{"formula": "TlGaSe₂", "sg": "I4/mcm, No. 140", "xc": "DFT (LDA)", "elastic constant C44 [GPa]": 17.82, "Poisson's ratio (Hill average)": 0.292, "longitudinal speed of sound in a polycrystal [km/s]": 2.938, "transverse speed of sound in a polycrystal [km/s]": 1.591, "elastic Debye temperature [K]": 182.9}
{"formula": "Be₃Cd₂Zn₂S₇", "sg": "R3m, No. 160", "xc": "MACE-MPA-0+D3(BJ) (machine-learned potential)", "elastic constant C44 [GPa]": 22.48, "Poisson's ratio (Hill average)": 0.332, "longitudinal speed of sound in a polycrystal [km/s]": 5.494, "transverse speed of sound in a polycrystal [km/s]": 2.753, "elastic Debye temperature [K]": 348.0}
{"formula": "CuCl", "sg": "F-43m, No. 216", "case": "constrained to the CuBr lattice", "xc": "DFT (LDA)", "elastic constant C44 [GPa]": 21.95, "Poisson's ratio (Hill average)": 0.317, "longitudinal speed of sound in a polycrystal [km/s]": 3.689, "transverse speed of sound in a polycrystal [km/s]": 1.910, "elastic Debye temperature [K]": 231.3, "experiment": "unstrained CuCl (cubic ZnS structure, F-43m): C44 = 15.7 GPa; unstrained CuCl (sphalerite, F-43m): Debye temperature = 240 K (300 K); unstrained CuCl (zincblende, F-43m): Poisson's ratio = 0.396 (Hill average from single-crystal stiffnesses, ultrasonic pulse), longitudinal speed of sound = 3.512 km/s (Hill average from single-crystal stiffnesses, ultrasonic pulse), transverse speed of sound = 1.456 km/s (Hill average from single-crystal stiffnesses, ultrasonic pulse)"}
{"formula": "α-cristobalite SiO₂", "xc": "DFT-PBEsol", "elastic constant C44 [GPa]": 63.45, "experiment": "C44 = 67.2 GPa (single crystal, Brillouin scattering)"}
{"formula": "face-centered cubic Pd", "xc": "optB88-vdW", "elastic constant C44 [GPa]": 69.70, "Poisson's ratio (Hill average)": 0.381, "longitudinal speed of sound in a polycrystal [km/s]": 4.440, "transverse speed of sound in a polycrystal [km/s]": 1.946, "elastic Debye temperature [K]": 263.6, "experiment": "C44 = 71.2 GPa (single crystal), Poisson's ratio = 0.39 (polycrystal, 295 K), longitudinal speed of sound = 4.57 km/s (ultrasonic), transverse speed of sound = 1900 m/s (fcc), Debye temperature = 275 K (from elastic constants, elastic constants extrapolated to 0 K)"}
{"formula": "Hf₃V₂CN₄", "sg": "R-3m, No. 166", "xc": "PET-OMat-S (machine-learned potential)", "elastic constant C44 [GPa]": 143.3, "Poisson's ratio (Hill average)": 0.261, "longitudinal speed of sound in a polycrystal [km/s]": 6.206, "transverse speed of sound in a polycrystal [km/s]": 3.531, "elastic Debye temperature [K]": 530.7}
{"formula": "CrTiCN", "sg": "P4/mmm", "xc": "MACE-MPA-0 (machine-learned potential)", "elastic constant C44 [GPa]": 123.0, "Poisson's ratio (Hill average)": 0.253, "longitudinal speed of sound in a polycrystal [km/s]": 8.739, "transverse speed of sound in a polycrystal [km/s]": 5.024, "elastic Debye temperature [K]": 804.9}
{"formula": "wurtzite GaN", "sg": "P6₃mc, No. 186", "xc": "CHGNet 0.3.0 (machine-learned potential)", "elastic constant C44 [GPa]": 63.67, "Poisson's ratio (Hill average)": 0.373, "Vickers hardness (empirical estimate) [GPa]": 9.695, "longitudinal speed of sound in a polycrystal [km/s]": 7.298, "transverse speed of sound in a polycrystal [km/s]": 3.284, "elastic Debye temperature [K]": 486.0, "experiment": "C44 = 101 GPa (wurtzite), Poisson's ratio = 0.18 (single crystal, 298 K), Vickers hardness = 12 GPa (wurtzite, single crystal, 2 N load, average, as-grown, Vickers indentation), longitudinal speed of sound = 8 km/s (wurtzite), transverse speed of sound = 4.44 km/s (from the single-crystal elastic constants), Debye temperature = 600 K (298 K)"}
{"formula": "Sr₂PH", "sg": "P4/mmm, No. 123", "case": "constrained to the Sr₂AsH lattice", "xc": "DFT-PBE", "remark": "doubtful: differences from other cells or methods may come from unequal k-meshes, smearings or other settings", "elastic constant C44 [GPa]": 10.29, "Poisson's ratio (Hill average)": 0.210, "longitudinal speed of sound in a polycrystal [km/s]": 4.301, "transverse speed of sound in a polycrystal [km/s]": 2.605, "elastic Debye temperature [K]": 286.7}
{"formula": "ReMoO₆", "sg": "P4/mbm, No. 127", "xc": "PET-OMat-S (machine-learned potential)", "elastic constant C44 [GPa]": 65.49, "Poisson's ratio (Hill average)": 0.210, "longitudinal speed of sound in a polycrystal [km/s]": 7.416, "transverse speed of sound in a polycrystal [km/s]": 4.491, "elastic Debye temperature [K]": 617.2}
{"formula": "Zn₄S₂SeTe", "sg": "P3m1, No. 156", "xc": "PET-OMat-S (machine-learned potential)", "elastic constant C44 [GPa]": 22.14, "Poisson's ratio (Hill average)": 0.302, "longitudinal speed of sound in a polycrystal [km/s]": 4.352, "transverse speed of sound in a polycrystal [km/s]": 2.317, "elastic Debye temperature [K]": 269.8}
{"formula": "ordered Ga₀.₅Al₀.₅P", "sg": "P3m1, No. 156", "case": "constrained to the GaAlAs₂ lattice", "xc": "MACE-MPA-0+D3(BJ) (machine-learned potential)", "elastic constant C44 [GPa]": 37.85, "Poisson's ratio (Hill average)": 0.202, "longitudinal speed of sound in a polycrystal [km/s]": 6.309, "transverse speed of sound in a polycrystal [km/s]": 3.855, "elastic Debye temperature [K]": 445.9}
{"formula": "MgGeN₂", "sg": "P3m1, No. 156", "xc": "PET-OMAD-S (machine-learned potential)", "elastic constant C44 [GPa]": 48.57}
{"formula": "ZnSiN₂", "sg": "P3m1, No. 156", "xc": "PET-OMAD-S+D3(BJ) (machine-learned potential)", "elastic constant C44 [GPa]": 71.07, "Poisson's ratio (Hill average)": 0.287, "longitudinal speed of sound in a polycrystal [km/s]": 8.033, "transverse speed of sound in a polycrystal [km/s]": 4.387, "elastic Debye temperature [K]": 670.4}
{"formula": "TiMo2NbCo8", "sg": "P3m1", "xc": "SevenNet-l3i5 (machine-learned potential)", "elastic constant C44 [GPa]": 51.23}
{"formula": "Pt", "sg": "Fm-3m, No. 225", "xc": "DFT-PBEsol", "elastic constant C44 [GPa]": 76.92, "Poisson's ratio (Hill average)": 0.395, "longitudinal speed of sound in a polycrystal [km/s]": 4.198, "transverse speed of sound in a polycrystal [km/s]": 1.752, "elastic Debye temperature [K]": 239.4, "experiment": "C44 = 73.4 GPa (single crystal, 300 K, inelastic X-ray scattering), Poisson's ratio = 0.39 (fcc, 293 K), longitudinal speed of sound = 3.96 km/s (polycrystal, 293 K), transverse speed of sound = 1690 m/s, or 1.69 km/s (fcc), Debye temperature = 240 K (fcc)"}
{"formula": "Fe₂Co₂Ni", "sg": "I4mm, No. 107", "xc": "MACE-MPA-0 (machine-learned potential)", "elastic constant C44 [GPa]": 97.72}
{"formula": "InGaNAs", "sg": "R3m", "xc": "PET-OMat-S (machine-learned potential)", "elastic constant C44 [GPa]": 25.49}
{"formula": "Li₈TiO₆", "sg": "P6₃cm, No. 185", "xc": "rigid-ion Morse (force field)", "elastic constant C44 [GPa]": 41.48, "Poisson's ratio (Hill average)": 0.338, "longitudinal speed of sound in a polycrystal [km/s]": 8.240, "transverse speed of sound in a polycrystal [km/s]": 4.077, "elastic Debye temperature [K]": 637.4}
{"formula": "MgZnGe₂O₆", "sg": "R3, No. 146", "xc": "MACE-MPA-0+D3(BJ) (machine-learned potential)", "elastic constant C44 [GPa]": 55.64, "Poisson's ratio (Hill average)": 0.300, "longitudinal speed of sound in a polycrystal [km/s]": 7.100, "transverse speed of sound in a polycrystal [km/s]": 3.793, "elastic Debye temperature [K]": 585.8}
{"formula": "Co₃Fe", "sg": "Pm-3m, No. 221", "xc": "DFT-PBE", "elastic constant C44 [GPa]": 127.8, "largest spin moment on one atom [μB]": 2.605}
{"formula": "LaAu₃Al₇", "sg": "R-3c, No. 167", "xc": "MACE-MPA-0 (machine-learned potential)", "elastic constant C44 [GPa]": 60.76, "Poisson's ratio (Hill average)": 0.290, "longitudinal speed of sound in a polycrystal [km/s]": 4.938, "transverse speed of sound in a polycrystal [km/s]": 2.686, "elastic Debye temperature [K]": 335.6}
{"formula": "wurtzite InN", "sg": "P63mc", "xc": "DFT (LDA)", "remark": "doubtful", "elastic constant C44 [GPa]": 49.88, "Poisson's ratio (Hill average)": 0.331, "Vickers hardness (empirical estimate) [GPa]": 8.514, "longitudinal speed of sound in a polycrystal [km/s]": 5.588, "transverse speed of sound in a polycrystal [km/s]": 2.807, "elastic Debye temperature [K]": 380.5, "experiment": "Vickers hardness = 11.2 GPa, Debye temperature = 660 K (wurtzite, calorimetric, calorimetry); InN (P63mc): C44 = 55 GPa (film, grazing-incidence inelastic x-ray scattering)"}
{"formula": "omega-phase Zr", "xc": "PET-MAD-S 1.6 (machine-learned potential)", "elastic constant C44 [GPa]": 32.08, "Poisson's ratio (Hill average)": 0.272, "longitudinal speed of sound in a polycrystal [km/s]": 4.814, "transverse speed of sound in a polycrystal [km/s]": 2.693, "elastic Debye temperature [K]": 312.8, "experiment": "Poisson's ratio = 0.311 (ultrasonic velocities), longitudinal speed of sound = 4.996 km/s (polycrystal, ultrasonic interferometry at about 7-11 GPa), transverse speed of sound = 2.616 km/s (polycrystal, ultrasonic interferometry at about 7-11 GPa), Debye temperature = 306.1 K (polycrystal, from elastic constants, from ultrasonic speeds at about 7-11 GPa)"}
{"formula": "TaMoN2", "sg": "P3m1", "xc": "PET-OMAD-S (machine-learned potential)", "elastic constant C44 [GPa]": 36.86}
{"formula": "Sc₂TeO₆", "sg": "R-3, No. 148", "xc": "MACE-MPA-0 (machine-learned potential)", "elastic constant C44 [GPa]": 35.30, "Poisson's ratio (Hill average)": 0.163, "longitudinal speed of sound in a polycrystal [km/s]": 4.971, "transverse speed of sound in a polycrystal [km/s]": 3.155, "elastic Debye temperature [K]": 417.6}
{"formula": "MoRh3", "sg": "Pm-3m", "xc": "DFT-PBEsol", "elastic constant C44 [GPa]": 201.7, "Poisson's ratio (Hill average)": 0.265, "longitudinal speed of sound in a polycrystal [km/s]": 6.600, "transverse speed of sound in a polycrystal [km/s]": 3.735, "elastic Debye temperature [K]": 515.2}
{"formula": "Al₄PAs₂Sb", "sg": "I-42m, No. 121", "xc": "PET-OMAD-S (machine-learned potential)", "elastic constant C44 [GPa]": 47.74, "Poisson's ratio (Hill average)": 0.268, "Vickers hardness (empirical estimate) [GPa]": 5.443, "longitudinal speed of sound in a polycrystal [km/s]": 5.615, "transverse speed of sound in a polycrystal [km/s]": 3.160, "elastic Debye temperature [K]": 364.9}
{"formula": "Ru", "sg": "Fm-3m, No. 225", "xc": "DFT-r2SCAN", "elastic constant C44 [GPa]": 266.0, "Poisson's ratio (Hill average)": 0.250, "longitudinal speed of sound in a polycrystal [km/s]": 6.984, "transverse speed of sound in a polycrystal [km/s]": 4.030, "elastic Debye temperature [K]": 558.1, "experiment": "Ru (A3, P63/mmc): Debye temperature = 580 K; Ru (P63/mmc): longitudinal speed of sound = 6.534 km/s (298 K), transverse speed of sound = 3668 m/s (polycrystal, 293 K); Ru (hcp, P63/mmc): Poisson's ratio = 0.25"}
{"formula": "ZnGeN₂", "sg": "R3m, No. 160", "xc": "PET-OMAD-S (machine-learned potential)", "elastic constant C44 [GPa]": 68.35, "Poisson's ratio (Hill average)": 0.289, "longitudinal speed of sound in a polycrystal [km/s]": 6.613, "transverse speed of sound in a polycrystal [km/s]": 3.604, "elastic Debye temperature [K]": 530.3}
{"formula": "ordered AlSe₀.₅S₀.₅", "sg": "R3m, No. 160", "xc": "PET-OMAD-S+D3(BJ) (machine-learned potential)", "elastic constant C44 [GPa]": 14.50}
{"formula": "ZnAl2Se4", "sg": "I-4", "xc": "PET-OMAD-S (machine-learned potential)", "elastic constant C44 [GPa]": 37.48, "Poisson's ratio (Hill average)": 0.233, "longitudinal speed of sound in a polycrystal [km/s]": 4.185, "transverse speed of sound in a polycrystal [km/s]": 2.469, "elastic Debye temperature [K]": 284.2}